Simulation summary

| Compound | Symmetry | System | Functional | Formation energy per atom [eV/atom] | experiment |
|---|---|---|---|---|---|
| Al2Mg2Se3S2 | P-3m1 | - | r2SCAN | -1.32 | - |
| DyFe4Si2 | Pnnm | no spin | r2SCAN | -0.10 | - |
| Ga3Zn3Hf | P4/mmm | - | r2SCAN | -0.15 | - |
| ordered Mg0.8Cd0.2O | C2/m | - | r2SCAN | -2.57 | - |
| Mn7Co | Im-3m | - | r2SCAN | -0.02 | - |
| Ga2ZnZr | P4/mmm | - | r2SCAN | -0.53 | - |
| Pt5Fe3 | Ibam | - | r2SCAN | -0.30 | - |
| Au3Rb3Sb2 | R-3m | - | r2SCAN+rVV10 | -0.51 | - |
| GaCr5 | Cmmm | - | r2SCAN | -0.03 | - |
| LiF | - | - | r2SCAN | -3.17 | formation enthalpy -617 kJ/mol (rock-salt, sum of Born-Haber cycle steps) |
| AlMoB MAB phase | - | - | r2SCAN | -0.48 | formation enthalpy -132 kJ/mol (layered orthorhombic AlMoB, ceramic, 298 K, thermal analysis and calorimetry with literature data for MoB and Al) |
| Os2LuNd2 | Immm | - | r2SCAN | -0.13 | - |
| pyrite-type SiO2 | - | - | r2SCAN | -2.48 | SiO2 (low quartz (α), P3121): formation enthalpy -910.7 kJ/mol (298 K) |
| InY3O6 | R-3 | - | r2SCAN | -3.36 | - |
| Ba2NiH5 | I4mm | - | r2SCAN | -0.53 | - |
| Nb2CeSr2N6 | I4/mmm | - | r2SCAN | -1.46 | - |
| La3SbO3 | C2/m | - | HSE06 | -2.97 | - |
| Cu4Sr3Ge4 | Immm | - | r2SCAN | -0.44 | - |
| CClF3 | Cmc2_1 | - | rev-vdW-DF2 | -1.48 | - |
| ScZnRbTe3 | Cmcm | - | r2SCAN+rVV10 | -1.17 | - |
| Zn4NiZr | Cmcm | - | r2SCAN | -0.25 | - |
| Mg2RuO4 | P4122 | - | r2SCAN | -2.19 | - |
| BaP3 | C2/m | - | r2SCAN | -0.84 | - |
| VLiCs2O4 | Cmc2_1 | - | r2SCAN | -2.45 | - |
| VLiRb2S4 | Fddd | - | r2SCANh | -1.41 | - |
| V12Sr16O39 | P1 | - | r2SCAN+U | -2.97 | - |
| 2H-AlCuO2 | - | - | r2SCAN+U | -2.38 | - |
| Mn3Li4O8 | R-3m | - | r2SCAN+U | -2.09 | - |
| RuCaO4 | P-1 | - | r2SCAN | -1.81 | - |
| NdSb3Te6 | R3m | - | r2SCAN+rVV10 | -0.50 | - |
| Ca3Al2Ge2 | Immm | - | r2SCAN | -0.61 | - |
| SnPbCa2Te4 | P4/mmm | - | r2SCAN | -1.15 | - |